Calculated properties

orthorhombic BaSn<sub>2</sub>Ge (Cmcm) by DFT-r2SCAN -> mass density 6.17 g/cc, energy above the convex hull of competing phases 93 meV atom⁻¹, crystal binding energy relative to isolated atoms 3.54 eV per atom, DOS(E<sub>F</sub>) 0.37 per eV per atom
NdInS2 (Fd-3m) by r2SCAN+rVV10 -> cell volume per atom 27.1 A^3/atom
tetragonal BeCN<sub>2</sub> (I-4m2) by DFT-HSE06 (remark: without LO-TO splitting) -> highest-frequency Γ mode without LO–TO splitting 2170 cm^-1
rhombohedral SrInON (R3m) by DFT-r2SCAN -> cell volume per atom 14.8 A^3/atom
trigonal cesium hexachloropalladate(IV) (Cs<sub>2</sub>PdCl<sub>6</sub>) (P-3m1) by DFT-HSE06 -> calculated minimum direct band gap 2.59 eV
orthorhombic sodium peroxide (Na<sub>2</sub>O<sub>2</sub>) (Cmce) by r2SCAN+rVV10 -> cell volume per atom 12.6 A^3/atom [measured: Na2O2 (P-62m): volume = 12.48 Å³/atom (diffraction)]
hexagonal Mg<sub>2</sub>Ti<sub>3</sub>B<sub>2</sub>O<sub>4</sub> (P-6m2) by DFT-r2SCAN -> volumetric heat capacity at 298 K in the harmonic approximation (r2SCAN) 3.13 MJ/(m³·K)
orthorhombic C<sub>2</sub>ON<sub>2</sub> (Cmcm) by r2SCAN+rVV10 -> cell volume per atom 11.3 A^3/atom